Calculated properties

compound & symmetry & case & experimental value & functional & remark & result \\
\hline
rhombohedral intermetallic CoNi$_2$Cu$_2$ & R3m & - & - & MACE-MPA-0 (machine-learned potential) & - & mean atomic volume 11.3 Å³/atom \\
rhombohedral ordered RuGe$_{0.75}$Si$_{0.25}$ & R3 & biaxial ε$_∥$ = -1.5%, (0001) plane & - & GW (G₀W₀@PBE) & doubtful: the step to a band edge, which was taken from another method's bands, may not hold here & theoretical E$_g$ 0.23 eV \\
monoclinic ordered Sn$_{0.5}$Si$_{0.5}$O$_2$ & C2 & - & - & GGA-PBE & doubtful & direction-averaged hole mass m$_h$ (harmonic mean) 4.977 m0 \\
Ni2InBi & Pmn21 & +1.2% uniaxial strain along [010] & - & GGA-PBE & - & mean atomic volume 18.1 Å³/atom \\
rutile HfO$_2$ & - & -1% uniaxial deformation along [100] & unstrained HfO2 (P21/c): volume = 11.53 Å³/atom (diffraction) & WC & - & mean atomic volume 12.5 Å³/atom \\
Cs2NaFeF6 & Fm-3m & - & - & GGA-PBE & - & maximum local spin moment 4.181 μ_B \\
orthorhombic ruthenium niobium oxide RuNbO$_4$ & Cmmm & biaxial ε$_∥$ = +0.8%, (100) plane & - & revPBE & - & density of electronic states g(E) within roughly 0.2 eV on either side of the Fermi level 0.641 states/eV per atom; spin polarisation near the Fermi level -16.60 %; maximum local spin moment 0.217 μ_B \\
Ge$_2$Sb$_2$S$_5$ & - & free-standing 2D crystal & - & HSE & - & electron affinity (EA) 4.78 eV \\
perovskite KZnF$_3$ & - & - & volume = 13.29 Å³/atom (diffraction) & PET-OMAD-S (machine-learned potential) & - & mean atomic volume 13.3 Å³/atom \\
trigonal scandium indium gallium nitride Sc$_3$InGa$_2$N$_6$ & P3m1 & - & - & LDA & - & direction-averaged hole mass m$_h$ (harmonic mean) 0.629 m0 \\
TiNbO4 & P-4m2 & at 2.5 GPa & - & GGA-PBE & - & magnetic moment 0.16 μB/atom \\
trigonal gallium yttrium antimonide GaYSb$_2$ & P3m1 & - & - & HSE06@PBE & - & theoretical E$_g$ 0.49 eV \\
cubic manganese selenide MnSe & Fm$\bar{3}$m & - & volume = 20.66 Å³/atom (diffraction) & r²SCAN & not the ground state & mean atomic volume 20.5 Å³/atom \\
monoclinic SnSi$_4$C$_2$Ge$_3$ & Cm & - & - & GGA-PBE & - & ΔE$_f$ 0.28 eV per atom \\
trigonal ordered GaTe$_{0.5}$Se$_{0.5}$ & P$\bar{3}$m1 & P$\bar{3}$m1 ordering, 10% unlike pairs & GaTe0.5Se0.5 (alloy, monoclinic, C2/m): band gap = 1.8 eV (nanostructure, photoluminescence) & vdW-DF-C09 & - & theoretical E$_g$ 0.38 eV \\
AuCuIn8 & C222 & - & - & MACE-MPA-0 (machine-learned potential) & - & ΔE$_f$ -0.05 eV per atom \\
monoclinic Y$_4$AsO$_4$Cl & P2/m & uniaxially strained by +1% along [010], zero transverse strain & - & r²SCAN & doubtful & direction-averaged hole mass m$_h$ (harmonic mean) 0.756 m0 \\
Ag3AuCu2Sn2 & Amm2 & -2.25% biaxial strain in the (001) plane, other dimensions held & - & GGA-PBE & doubtful & strain energy 11.23 meV atom⁻¹ \\
cubic zinc telluride ZnTe & F$\bar{4}$3m & -1.5% uniaxial deformation along [110] & - & Stillinger-Weber (force field) & - & strain energy 1.087 meV atom⁻¹; stress along the uniaxial loading direction (positive for tension) -0.846 GPa \\
TiNb & Cmmm & +2% biaxial strain in the (010) plane & - & GGA-PBEsol & - & theoretical E$_g$ 0.00 eV \\
hexagonal La2O3 & P-3m1 & -1.5% biaxial strain in the (0001) plane & - & GGA-PBEsol & - & ε$_⊥$ (normal to the (0001) plane) 1.929 % \\
orthorhombic SiSe$_2$ & Ibam & - & - & r2SCAN+D3(BJ) & - & direction-averaged hole mass m$_h$ (harmonic mean) 1.303 m0 \\
zinc blende Si$_{0.5}$Sn$_{0.5}$ & - & - & - & PET-MAD-S 1.6 (machine-learned potential) & - & mean atomic volume 27.4 Å³/atom \\
tetragonal TaSbO$_5$ & I4mm & - & - & GGA-PBE & - & theoretical E$_g$ 2.06 eV \\